{"formula": "CdMoN2", "sg": "P63mc, no. 186", "case": "[0001] axis strained uniaxially by -1%", "xc": "DFT (r2SCAN)", "volume [Å³/atom]": 12}
{"formula": "Ag3Al5", "sg": "Cm, no. 8", "xc": "hybrid DFT (HSE06)", "volume [Å³/atom]": 17}
{"formula": "Mn2Co21B6", "sg": "Fm-3m", "case": "at 6 GPa", "xc": "PET-OMat-S (machine-learned potential)", "volume [Å³/atom]": 9}
{"formula": "ZrTiV3Co", "sg": "R3m", "xc": "hybrid DFT (HSE06)", "volume [Å³/atom]": 15}
{"formula": "Mg2ZnCoF8", "sg": "P-1, no. 2", "xc": "DFT (r2SCAN)", "volume [Å³/atom]": 11}
{"formula": "tetragonal YSi2", "case": "+1% (110) biaxial strain", "observed": "unstrained YSi2 (P6/mmm): volume 17.71 Å³/atom (diffraction)", "xc": "DFT (PBEsol)", "volume [Å³/atom]": 19}
{"formula": "Nb3Ru5Ni4", "sg": "Pmmm, no. 47", "case": "-3% (100) biaxial strain", "xc": "DFT (PBEsol)", "volume [Å³/atom]": 13}
{"formula": "K2Ag2TiSe4", "sg": "C222", "xc": "rSCAN", "volume [Å³/atom]": 28}